Calculated properties

r²SCAN gives MgMn6In2Ga2Sn2 (space group P6/mmm) a cell volume per atom of 17.8 Å^3/atom.
r²SCAN predicts that In2PPt8 (space group #123) has a cell volume per atom of 15.9 Å^3/atom.
r²SCAN predicts that Mg2Ni3AlO8 (space group R3m) has a cell volume per atom of 9.7 Å^3/atom.
r²SCAN gives CsKS (space group #129) a cell volume per atom of 36.2 Å^3/atom.
r²SCAN predicts that Ba3LaO12Ta3 (space group #160) has a cell volume per atom of 13.9 Å^3/atom.
GGA-PBE predicts that ZnTe (space group P-1) has a cell volume per atom of 29.4 Å^3/atom. Experiment gives ZnTe (F-43m) a volume of 28.22 Å³/atom (diffraction).
GGA-PBE gives Tm2AlO4Br (space group Cmcm) a cell volume per atom of 14.4 Å^3/atom.
r²SCAN gives LiAu3Bi3 (space group P63/m) a cell volume per atom of 24.5 Å^3/atom.
r²SCAN gives BaMgSbF (space group P4/nmm) a cell volume per atom of 26.1 Å^3/atom.
r²SCAN predicts that ordered Zr2.5Ti0.5Al (space group #139) has a cell volume per atom of 20.3 Å^3/atom.
r²SCAN0 predicts that KMgBe3F9 (space group P-6c2) has a cell volume per atom of 12.4 Å^3/atom.
r²SCAN gives Ag3In2Sm (space group #160) a cell volume per atom of 21.9 Å^3/atom.
GGA-PBE predicts that L21 InPd2Y has a cell volume per atom of 19.7 Å^3/atom.
r²SCAN+D4 predicts that IrTeCl (space group Pmn21) has a cell volume per atom of 22.9 Å^3/atom.
r²SCAN+rVV10 predicts that AuI (gold monoiodide) (space group #162) has a cell volume per atom of 34.1 Å^3/atom. Experiment gives AuI (P42/ncm) a volume of 32.48 Å³/atom (diffraction).
r²SCAN+rVV10 predicts that AlNbO4 (aluminium niobate) (space group #63) has a cell volume per atom of 11.9 Å^3/atom.
r²SCAN gives LiBO2 (lithium metaborate) (space group #14) (non-spin-polarized) a cell volume per atom of 9.2 Å^3/atom. Experiment gives LiBO2 (P21/c) a volume of 9.26 Å³/atom (diffraction).
r²SCAN predicts that Fe2MnN4Si (space group #121) has a cell volume per atom of 10.8 Å^3/atom.
GGA-PBE predicts that Os3V (space group #221) has a cell volume per atom of 14.1 Å^3/atom.
r²SCANh gives BaNNbO2 (space group #26) a cell volume per atom of 14.4 Å^3/atom.
r²SCAN gives BiLu3O6 (space group #73) a cell volume per atom of 14.7 Å^3/atom.
r²SCAN gives MgS (magnesium sulphide) (space group #194) a cell volume per atom of 21.1 Å^3/atom. Experimentally, MgS (Fm-3m) has a volume of 17.61 Å³/atom (diffraction).
r²SCAN predicts that Y2Rh3Ga (space group R-3m) has a cell volume per atom of 17.7 Å^3/atom.
GGA-PBE predicts that inverse spinel FeMn2O4 (space group #74) has a cell volume per atom of 10.8 Å^3/atom.